Simulation summary

HfZrN2 (P-3m1), uniaxial [11-20] strain of -0.75%
functional: DFT (PBEsol)
density of states within about 0.2 eV of the Fermi level: 0.279 states/eV per atom

NiAgIn (P3m1), uniaxial [1-100] strain of +2%, laterally clamped
functional: rSCAN
density of states within about 0.2 eV of the Fermi level: 0.471 states/eV per atom

CdHgS2 (P4/mmm), on the lattice of MgHgS2
functional: DFT (PBE)
density of states within about 0.2 eV of the Fermi level: 0.253 states/eV per atom
mean Fermi velocity: 5.209 10⁵ m/s
shear modulus (Hill average): 29.34 GPa
Young's modulus (Hill average): 79.43 GPa
elastic constant C11: 131.3 GPa
elastic constant C12: 73.78 GPa

NbVTi2Si4 (Pmmm)
functional: WC
density of states within about 0.2 eV of the Fermi level: 0.578 states/eV per atom

ZrTi3Si3Ge (Pm), -2.25% equibiaxial strain in (001)
functional: WC
density of states within about 0.2 eV of the Fermi level: 0.322 states/eV per atom

YMo4N5 (P4/mmm)
functional: LAK
density of states within about 0.2 eV of the Fermi level: 0.699 states/eV per atom

lithium osmate (R-3c)
functional: DFT (PBEsol)
density of states within about 0.2 eV of the Fermi level: 0.535 states/eV per atom
shear modulus (Hill average): 89.46 GPa
Young's modulus (Hill average): 231.6 GPa
elastic constant C11: 337.4 GPa
elastic constant C12: 123.1 GPa
elastic constant C13: 140.6 GPa

VPt2S3Se3 (P3m1), lattice parameters set to SnPt2S3Se3 values
functional: DFT (PBEsol)
density of states within about 0.2 eV of the Fermi level: 0.337 states/eV per atom
spin polarisation near the Fermi level: 74.81 %
largest spin moment on one atom: 1.347 μB

L12 zirconium trialuminide
functional: DFT (PBE)
density of states within about 0.2 eV of the Fermi level: 0.451 states/eV per atom
mean Fermi velocity: 7.375 10⁵ m/s
Drude plasma energy (mean over directions): 6.677 eV
resistivity times mean free path, ρλ (mean over directions): 9.534 10⁻¹⁶ Ω m²

TiWRu3Ni3 (Pmm2), (100) biaxial strain, ε∥ = +4.5%, ε⊥ = 0
functional: DFT (PBEsol)
density of states within about 0.2 eV of the Fermi level: 1.041 states/eV per atom
energy relative to the unstrained cell: 82.44 meV/atom
mean in-plane stress, positive in tension: 20.46 GPa

Ta3Mo4 (C2/m)
functional: SCAN
density of states within about 0.2 eV of the Fermi level: 0.464 states/eV per atom

SnReSe4 (P2/m), under 1 GPa
functional: DFT (PBEsol)
density of states within about 0.2 eV of the Fermi level: 0.635 states/eV per atom
largest spin moment on one atom: 0.000 μB

LiRhAl2 (Fm-3m), on the lattice of LiRhGa2
functional: r2SCAN meta-GGA
density of states within about 0.2 eV of the Fermi level: 0.354 states/eV per atom
mean Fermi velocity: 8.604 10⁵ m/s
shear modulus (Hill average): 64.70 GPa
Young's modulus (Hill average): 165.7 GPa
elastic constant C11: 167.7 GPa
elastic constant C12: 105.3 GPa

ZrAgSi2 (P4/nmm), applied [110]–[001] shear of +5.4%
functional: DFT (PBE)
density of states within about 0.2 eV of the Fermi level: 0.406 states/eV per atom
energy relative to the unstrained cell: 11.75 meV/atom
shear stress: 3.984 GPa

Sn2Ge5Si (R3m), -2% equibiaxial strain in (0001)
functional: DFT-LDA
density of states within about 0.2 eV of the Fermi level: 0.170 states/eV per atom

KCuVN2 (P-4m2), -1.5% equibiaxial strain in (001)
functional: DFT (PBEsol)
density of states within about 0.2 eV of the Fermi level: 0.420 states/eV per atom
energy relative to the unstrained cell: 4.933 meV/atom
mean in-plane stress, positive in tension: -3.724 GPa

W4GaAlC2 (P-6m2)
functional: DFT (PBE)
density of states within about 0.2 eV of the Fermi level: 0.558 states/eV per atom

AuScO2 (P4/mmm), on the lattice of AuAlO2
functional: vdW-DF2
density of states within about 0.2 eV of the Fermi level: 0.526 states/eV per atom
mean Fermi velocity: 2.283 10⁵ m/s

CoCu3Al3 (Imm2), +1.5% equibiaxial strain in (100)
functional: DFT (PBEsol)
density of states within about 0.2 eV of the Fermi level: 0.388 states/eV per atom
energy relative to the unstrained cell: 3.094 meV/atom

Pb2ZnTe3 (I4/mmm), at 2 GPa
functional: DFT (PBEsol)
remark: doubtful
density of states within about 0.2 eV of the Fermi level: 0.097 states/eV per atom

CoMg2 (P-3m1)
functional: DFT (PBE)
density of states within about 0.2 eV of the Fermi level: 0.570 states/eV per atom
mean Fermi velocity: 4.122 10⁵ m/s
spin polarisation near the Fermi level: -33.08 %
largest spin moment on one atom: 1.344 μB

gamma-TiCu (P4/nmm), under 12 GPa
functional: DFT-LDA
density of states within about 0.2 eV of the Fermi level: 0.547 states/eV per atom
mean Fermi velocity: 4.133 10⁵ m/s

Zr3P2S3 (P-62m), uniaxial [0001] strain of -1.5%, laterally clamped
functional: LAK
density of states within about 0.2 eV of the Fermi level: 0.142 states/eV per atom

alpha-tin
functional: DFT (PBEsol)
density of states within about 0.2 eV of the Fermi level: 0.064 states/eV per atom
shear modulus (Hill average): 22.01 GPa
Young's modulus (Hill average): 56.32 GPa
elastic constant C11: 63.30 GPa
elastic constant C12: 32.14 GPa
elastic constant C44: 27.76 GPa
experiment: C11 = 69 GPa (inelastic neutron scattering), C12 = 29.3 GPa (inelastic neutron scattering), C44 = 32 GPa (inelastic neutron scattering data); Sn (I41/amd): Young's modulus = 50 GPa (293 K, annealed); Sn (tetragonal, I41/amd): shear modulus = 18 GPa (298 K)

Ni3Cu2Al5 (P4/mmm)
functional: DFT (PBEsol)
remark: doubtful: the k-mesh, or the interpolation on it, may be too coarse
density of states within about 0.2 eV of the Fermi level: 0.264 states/eV per atom

CoNi3Si4 (Pm)
functional: TPSS
density of states within about 0.2 eV of the Fermi level: 0.288 states/eV per atom

trinickel silicide (Pm-3m), lattice parameters set to Ni3Ge values
functional: r2SCAN meta-GGA
remark: doubtful
density of states within about 0.2 eV of the Fermi level: 0.488 states/eV per atom
spin polarisation near the Fermi level: -29.97 %

silicon carbide (P63/mmc)
functional: DFT-LDA
density of states within about 0.2 eV of the Fermi level: 0.124 states/eV per atom

Zintl phase NaIn
functional: r²SCAN+SOC
density of states within about 0.2 eV of the Fermi level: 0.165 states/eV per atom
mean Fermi velocity: 6.740 10⁵ m/s

ZrTi3Si2Ge2 (Pmm2), under 12 GPa
functional: DFT-LDA
density of states within about 0.2 eV of the Fermi level: 0.550 states/eV per atom

Pb2Ge2C (Cm)
functional: RPBE
remark: doubtful
density of states within about 0.2 eV of the Fermi level: 0.247 states/eV per atom

AlIn (P-6m2)
functional: DFT (PBEsol)
density of states within about 0.2 eV of the Fermi level: 0.449 states/eV per atom